Calculated properties

In₄SiO₈ [C2/m, no. 12]
functional: r2SCAN
volume: 13.0 Å³ per atom

La₂Cr₂CSi₂ [I4/mmm, no. 139], at a pressure of 2 GPa
functional: r²SCAN+rVV10
volume: 17.7 Å³ per atom

HfZrNi₂Si₄ [P4mm, no. 99], at a pressure of 6 GPa
functional: HSE06
volume: 14.3 Å³ per atom

LuScSi [I4/mmm]
functional: r2SCAN
volume: 21.8 Å³ per atom

Bi₂Sb₄O₈BrCl [I4/mmm, no. 139]
functional: SevenNet-l3i5 (machine-learned potential)
volume: 17.0 Å³ per atom

Ba2MgUO6 [Fm-3m], +1% biaxial strain in the (111) plane
functional: r²SCAN+SOC
volume: 14.9 Å³ per atom

Ti3TaCo4Al4 [Pmm2]
functional: MACE-MPA-0 (machine-learned potential)
remark: doubtful: it relaxed to a cell whose proportions differ from the given one's by over 8%
volume: 13.9 Å³ per atom

V₆C₃N [R3, no. 146]
functional: PET-OMAD-S (machine-learned potential)
volume: 9.8 Å³ per atom

H₂V₂O₅ [C2/m, no. 12], biaxially strained by -1.2% in the (001) plane
functional: PET-OMat-S (machine-learned potential)
volume: 10.0 Å³ per atom

Ti₃NbAl₈ [Cm, no. 8], uniaxial [010] strain of +1%
functional: MACE-MPA-0 (machine-learned potential)
volume: 15.9 Å³ per atom

NbSn₂Se₆ [C2/m, no. 12]
functional: r²SCAN+D3(BJ)
volume: 25.4 Å³ per atom

WTaMoCo5 [Cm]
functional: PBEsol
volume: 12.1 Å³ per atom

RuCo₄ [I4/m, no. 87]
functional: PET-OMat-S (machine-learned potential)
volume: 11.4 Å³ per atom

WSn₃S₇Te [Pm, no. 6]
functional: r²SCAN+rVV10
volume: 23.5 Å³ per atom

NbSi₃C₂Ge₂ [P-4m2, no. 115]
functional: r2SCAN
volume: 14.6 Å³ per atom

PbRuO3 [Pnma], at 8 GPa
functional: HSE12
remark: doubtful
volume: 11.8 Å³ per atom

Nb2CoCuAl4 [R-3m]
functional: SevenNet-0 (machine-learned potential)
volume: 14.8 Å³ per atom

La₂C₂As₄ClF [Pm, no. 6], at a pressure of 2 GPa
functional: PBEsol
volume: 19.4 Å³ per atom

Zr₄FeCo [I422, no. 97]
functional: MS2
volume: 18.3 Å³ per atom

Ru₃Pd₃Al₅Sn [Cmm2, no. 35], biaxially strained by -0.5% in the (001) plane
functional: MACE-MPA-0 (machine-learned potential)
volume: 14.5 Å³ per atom

2H-niobium disulfide
functional: rev-vdW-DF2
remark: doubtful: a label or description may not fit the structure that was computed
volume: 19.4 Å³ per atom

SnO2 [I4/m]
functional: r2SCAN
volume: 15.2 Å³ per atom
experiment: SnO2 (P42/mnm): volume 11.92 Å³/atom (diffraction)

CSe₂ (carbon diselenide) [Pnma, no. 62]
functional: r²SCAN+D3(BJ)
volume: 29.2 Å³ per atom

Li₂PdAl [F-43m, no. 216]
functional: LDA
volume: 13.4 Å³ per atom
experiment: volume 13.72 Å³/atom (diffraction)